DFT results

| compound | space group | system | method | remark | result | experiment |
|---|---|---|---|---|---|---|
| Pt2Si3 | P63/mmc | (0001) slab, 12.0 Å film | rSCAN | - | density of states within about 0.2 eV of the Fermi energy 0.286 states/eV per atom | - |
| WTiO4 | I-4m2 | (100) slab, 5.8 Å film | DFT (LDA) | - | WF 4.4 eV | - |
| MgPb | R-3m | (11-20) slab, 8.9 Å film | DFT-r2SCAN | - | DOS at the Fermi level 0.499 states/eV per atom | - |
| MgLiP | P-62m | Te_P defect (next to 3 Li and 6 Mg), 16.7% Te | r²SCAN+D3(BJ) | - | calculated largest E_g near the Fermi energy 0.716 eV; calculated E_gap (HOMO-LUMO) 0.000 eV | undoped MgLiP (cubic MgAgAs type (C1b, half-Heusler), F-43m): band gap = 2.3 eV (powder, 300 K, UV-Vis diffuse reflectance) |
| Ni7Pt | Fm-3m | - | LDA (VWN) | - | density of states within about 0.4 eV of the Fermi energy 1.600 states/eV per atom; spin polarisation in the vicinity of the Fermi level -59.51 %; highest spin magnetic moment among all atomic sites 0.775 μB | - |
| Ca2SnO4 | Pbam | (010) slab, 9.7 Å film | PBE+D3(BJ) | doubtful: it includes the strain energy of another functional's geometry | surface energy γ 1.6 J m-2 | - |
| WSBr | F-43m | vanadium-for-W substitution, 1 in 8 | DFT-PBE | doubtful | net spin magnetization integrated over the cell 1 μB; highest spin magnetic moment among all atomic sites 0.532 μB | - |
| FeS | P4/nmm | 2D sheet, 1 layer | DFT (LDA) | - | cleaving energy 0.3 J m-2 | - |
| Sb2SSeTe | R3m | - | DFT (LDA) | - | hole effective mass (harmonic mean over directions) 0.184 mₑ | - |
| Ti2MnCo | P4/mmm | (110) surface, 8.3 Å film | DFT-PBEsol | doubtful | ⟨d_NN⟩ 2.454 angstrom; film thickness (nucleus to nucleus) 6.218 angstrom; shortest interatomic distance 2.389 angstrom | - |
| CaF2-type NiSi2 | - | Ni_Si^{0} defect, 24-atom cell, Ni-rich | DFT-r2SCAN | doubtful: it includes the strain energy of another functional's geometry | defect formation enthalpy ΔH_f -0.8 eV | - |
| 4H-Ge | - | (10-10) slab, 13.9 Å film, hydrogen-capped | r²SCAN+D3(BJ) | - | calculated minimum direct band gap 0.842 eV | - |
| Janus SnSSe | - | 2D sheet, 2 layers | HSE06@PBE | doubtful | electron affinity (EA) 5.4 eV | - |
| Ti2GaAs3 | P-6m2 | P substituting for As (next to 3 Ga and 3 Ti), 1 in 12 | DFT-r2SCAN | - | substitution energy E_sub -0.1 eV | - |
| ordered InP0.75As0.25 | I-42m | V_As^{0} defect, 32-atom cell | DFT-r2SCAN | - | mean radial shift ⟨Δr⟩ of the defect's first neighbours (negative if inward) -0.221 angstrom; maximum host-atom displacement 0.229 angstrom | - |
| Ta2PdSe6 | C2/m | 2D sheet, 1 layer | rev-vdW-DF2 | - | density of states within about 0.2 eV of the Fermi energy 0.148 states/eV per atom | - |